{"compound": "orthorhombic yttrium orthochromite", "method": "r2SCAN meta-GGA", "formation energy of a surface O vacancy [eV]": 4.54}
{"compound": "AuLiS", "space_group": "Fddd", "method": "r2SCAN meta-GGA", "r2SCAN electronic dielectric constant": 6.42}
{"compound": "ZnTmCsTe3", "space_group": "Cmcm", "method": "the study of doping limits (r2SCAN+rVV10, against HSE06's band edges)", "n-type doping limit below the conduction band minimum [eV]": 0.38, "p-type pinning energy relative to the VBM [eV]": -0.49, "max(n-type doping limit below CBM, p-type doping limit above VBM) [eV]": 0.38}
{"compound": "SnCdBr4", "space_group": "C2/m", "method": "r2SCAN+rVV10", "formation energy per atom [eV per atom]": -0.90}
{"compound": "Cu2LiS2", "space_group": "P-3m1", "method": "r2SCAN meta-GGA", "shear modulus of elasticity [GPa]": 21, "Young's modulus [GPa]": 57}
{"compound": "A15 W3Si", "space_group": "Pm-3n", "method": "r2SCAN meta-GGA", "density ρ [g cm⁻³]": 16.24, "energy above the convex hull of competing phases [meV atom⁻¹]": 66, "atomization energy per atom [eV per atom]": 7.20, "density of states at the Fermi energy [per eV per atom]": 0.38, "experiment": "density = 16.2 g/cm³ (X-ray)"}
{"compound": "AlGa2Ti2 (100) surface", "space_group": "P4/m", "method": "r2SCAN meta-GGA", "WF [eV]": 4.47}
{"compound": "SrPdIn", "space_group": "Pnma", "method": "r2SCAN meta-GGA", "average vacancy-set energy [eV]": 1.20}
{"compound": "tetragonal double perovskite barium yttrium tantalate", "method": "r2SCAN meta-GGA", "H2O adsorption energy (r2SCAN) [eV]": -1.10}
{"compound": "ZrCaGeO5", "space_group": "P-1", "method": "r2SCAN+rVV10", "shear modulus of elasticity [GPa]": 60, "Young's modulus [GPa]": 154}
{"compound": "Sc2YSb", "space_group": "P4_2/n", "method": "r2SCAN+rVV10", "total magnetic moment per atom [μB/atom]": 0.23}
{"compound": "kesterite Cu2CdGeSe4", "space_group": "I-4", "method": "r2SCAN meta-GGA", "shear modulus of elasticity [GPa]": 25, "Young's modulus [GPa]": 65}
{"compound": "sodium indate", "space_group": "R-3m", "method": "r2SCAN+rVV10", "shear modulus of elasticity [GPa]": 66, "Young's modulus [GPa]": 165}
{"compound": "BiAlCdTe", "space_group": "Pmn2_1", "method": "evGW0 from r2SCAN", "smallest direct gap from eigenvalue self-consistent GW0 [eV]": 0.83}
{"compound": "NbBO4", "space_group": "I4_1/amd", "method": "HSE06 hybrid DFT", "theoretical energy band gap [eV]": 4.24}
{"compound": "příbramite (copper antimony diselenide)", "space_group": "Pnma", "method": "r2SCAN+rVV10", "density ρ [g cm⁻³]": 6.05, "energy above the convex hull of competing phases [meV atom⁻¹]": -10, "atomization energy per atom [eV per atom]": 3.32}
{"compound": "Nb2TiZnO8", "space_group": "P2", "method": "r2SCAN+rVV10", "formation energy per atom [eV per atom]": -2.86}
{"compound": "Ga4BaO7 (100) surface", "space_group": "C2/c", "method": "r2SCAN meta-GGA", "surface formation energy [J m⁻²]": 1.10}
{"compound": "Fe3Ba3SbSi2O14", "space_group": "P321", "method": "HSE06 hybrid DFT", "remark": "the magnetic order is undecided", "site magnetic moment (max.) [μ_B]": 3.85, "magnetisation μ0M [T]": 0.17, "E(lowest non-FM order) − E(FM) [meV per magnetic atom]": -13, "experiment": "ordered moment = 4.26 μB (for Fe, 1.8 K, neutron powder diffraction)"}
{"compound": "Ti2V2Co", "space_group": "I4/mmm", "method": "r2SCAN meta-GGA", "remark": "the magnetic order is undecided", "total magnetic moment per atom [μB/atom]": 0.00}
{"compound": "SrMo2O5(SeO3)2", "space_group": "P-1", "method": "r2SCAN+rVV10", "self-trapping energy EST of a hole [eV]": 0.515, "STH level depth [eV]": 1.35}
{"compound": "CaC12", "space_group": "P6/mmm", "method": "r2SCAN+rVV10", "total magnetic moment per atom [μB/atom]": 0.00}
{"compound": "double perovskite NbAlCa2O6 (11-3) surface", "method": "r2SCAN meta-GGA", "surface formation energy [J m⁻²]": 1.51}
{"compound": "Ti2Zr2CdN3 (0001) surface", "space_group": "P6_3/mmc", "method": "r2SCAN meta-GGA", "surface formation energy [J m⁻²]": 1.63}